## WMoGe2Si2, slab cut parallel to the (100) plane, about 8 Å thick (on the ordered crystal's own axes)
DFT-LDA results
work function Φ: 4.57 eV

## intermetallic Pt3Al7 (Im-3m, cubic), Ge dopant on an Al site (4-fold site), 7.14% Ge
r²SCAN results
remark: doubtful
electronic DOS in a window of about ±0.4 eV centered on the Fermi energy: 0.216 states/eV per atom

## HfZrZn, (110) film, about 9 Å thick, with Ag for the outermost Zn
RPBE results
electronic DOS in a window of about ±0.2 eV centered on the Fermi energy: 1.078 states/eV per atom

## 3R-moly disulfide, 2D form, 3 layers
PBE+D3(BJ) results
avg. NN distance rNN: 2.401 angstrom
separation of the outermost nuclei along the surface normal: 15.16 angstrom
mean interlayer distance: 6.013 angstrom

## W3GeSi5 (Fmm2, orthorhombic)
PET-OMat-S (machine-learned potential) results
remark: without LO-TO splitting
maximum zone-center phonon frequency (no LO-TO splitting): 415 cm-1

## wurtzite cadmium(II) selenide(11-20) surface, 8.6 Å film
r²SCAN results
surface energy per unit area: 0.32 J m⁻²

## vanadium tantalum carbide VTaC2 (R-3m, rhombohedral), (11-20) face, 4.6 Å film
GGA-PBE results
avg. NN distance rNN: 2.080 angstrom
film thickness t from the outermost nuclear positions: 3.119 angstrom
minimum atomic pair distance r_min: 1.987 angstrom

## Ga6P3SbAs2 (C2, monoclinic)
PET-OMAD-S (machine-learned potential) results
Voigt–Reuss–Hill shear modulus: 39.57 GPa
VRH Young's modulus: 99.40 GPa
ω_max(Γ) of the simulation cell: 343.7 cm-1
mixing enthalpy with respect to P-4m2 Ga2PSb and P-4m2 Ga2PAs: 3.509 meV atom⁻¹
ν (Hill average): 0.256
Vickers hardness (empirical model): 5.976 GPa

## orthorhombic Ag3Sn, neutral antisite Sn on the Ag sublattice (site 1 of 2), 32-atom cell, Ag-rich
MACE-MPA-0 (machine-learned potential) results
defect formation energy: 0.54 eV

## gadolinium indium nitride GdInN2 (R-3m, rhombohedral), (11-20) face, 3.5 Å film
HSE06+D3(BJ) results
theoretical bandgap energy: 1.01 eV

## In2Ga3PAs4(11-20) surface (R3m, rhombohedral), 8.2 Å film
GGA-PBEsol results
E_vac − E_CBM: 3.99 eV

## tungsten molybdenum sulfide W3MoS8 (Imm2, orthorhombic), Sb dopant on a Mo site, 1 in 4
MACE-MPA-0 (machine-learned potential) results
remark: doubtful: it includes the strain energy of another functional's geometry
substitution energy: 5.24 eV

## B1 potassium fluoride(001) surface, 16.3 Å film
GGA-PBE results
surface energy per unit area: 0.18 J m⁻²

## MoSSe (P-6m2, hexagonal), neutral Se-site vacancy, 24-atom cell
PBE+D3(BJ) results
theoretical largest energy gap near the Fermi level: 0.339 eV
theoretical E_gap (HOMO-LUMO): 0.339 eV
measured: MoSSe (P3m1): optical gap 1.78 eV (film, 1 layer, 0 K, photoluminescence of the neutral exciton)

## NiB (Cmcm)
GGA-PBE results
unit-cell parameter a: 2.951 angstrom
lattice parameter b: 7.363 angstrom
lattice parameter c: 2.979 angstrom
density: 7.133 g cm⁻³
avg. NN distance rNN: 1.946 angstrom
minimum atomic pair distance r_min: 1.784 angstrom
measured: a = 2.93 Å (oC8, on the paper's own axes), density 7.13 g/cm³ (CrB type)

## intermetallic LiPd2Sn (Fm-3m, cubic)
RPBE results
electronic DOS in a window of about ±0.2 eV centered on the Fermi energy: 0.397 states/eV per atom
Fermi velocity averaged over the Fermi surface: 8.800 10⁵ m/s

## TiMoSeTe3 (P3m1, trigonal)
rev-vdW-DF2 results
unit-cell parameter a: 3.547 angstrom
lattice parameter c: 13.75 angstrom

## GeBi2Te4 (R3m, rhombohedral), 2D form, 1 layer
HSE results
remark: doubtful: the step to a band edge, which was taken from another method's bands, may not hold here
theoretical bandgap energy: 0.63 eV
measured: bulk GeBi2Te4 (R-3m): band gap 0.2 eV (0 K)

## intermetallic Ta2V(110) surface (I4/mmm, tetragonal), 4.5 Å film
GGA-PBEsol results
work function Φ: 4.65 eV

## scandium gallium aluminum oxide Sc2GaAlO6 (R3, rhombohedral)
GGA-PBEsol results
theoretical bandgap energy: 4.45 eV

## RbKSn8P6O24 (R3, rhombohedral)
GGA-PBE results
mean atomic volume: 18.9 Å3/atom

## Nb4As3P (C2, monoclinic)
PET-MAD-S 1.6 (machine-learned potential) results
mean atomic volume: 17.2 Å3/atom

## zinc monoselenide (ZnSe), slab cut parallel to the (110) plane, about 8 Å thick
GGA-PBEsol results
unit-cell parameter a: 3.987 angstrom
lattice parameter b: 5.638 angstrom
avg. NN distance rNN: 2.394 angstrom
separation of the outermost nuclei along the surface normal: 6.367 angstrom

## Sr2Sc2CAs2 (P-6m2, hexagonal), neutral Sc-site vacancy (6-fold site), 28-atom cell, from the pure elements
r²SCAN results
remark: doubtful: it includes the strain energy of another functional's geometry
defect formation energy: 4.86 eV